We ran DFT (PBEsol) on H4Pt (space group I4_1md) and found that its a-axis lattice constant is 5.270 Å, its unit cell dimension c is 5.572 Å, its density ρ is 8.547 g/cc, its average nearest-neighbour interatomic distance is 1.614 Å, its shortest Pt–neighbor distance in the first coordination shell is 1.563 Å and its maximum distance from Pt to its first-shell neighbors is 1.837 Å.

We ran DFT (PBEsol) on NbMnSi (space group P-62m) (-3% biaxial strain in the (0001) plane) and found that its a-axis lattice constant is 6.175 Å, its unit cell dimension c is 3.604 Å, its density ρ is 7.366 g/cc, its average nearest-neighbour interatomic distance is 2.432 Å, its shortest Nb–neighbor distance in the first coordination shell is 2.583 Å and its maximum distance from Nb to its first-shell neighbors is 2.884 Å. Measurements on unstrained NbMnSi (P-62m) find a = 6.416, c = 3.553 Å (diffraction).

We ran DFT (PBE) on Ni2Cu3Al (space group Pm) (+1.2% biaxial strain in the (001) plane) and found that its a-axis lattice constant is 4.417 Å, its b-axis length is 2.658 Å, its unit cell dimension c is 12.50 Å, its density ρ is 7.586 g/cc, its average nearest-neighbour interatomic distance is 2.511 Å and its shortest Ni–neighbor distance in the first coordination shell is 2.449 Å.

We ran DFT (PBEsol) on WPbSi2O8 (space group Imm2) (at 5 GPa) and found that its a-axis lattice constant is 6.197 Å, its b-axis length is 6.433 Å, its unit cell dimension c is 6.104 Å, its density ρ is 7.851 g/cc, its average nearest-neighbour interatomic distance is 1.815 Å and its ⟨d_NN⟩ (W site, 6-fold coordination) is 1.980 Å.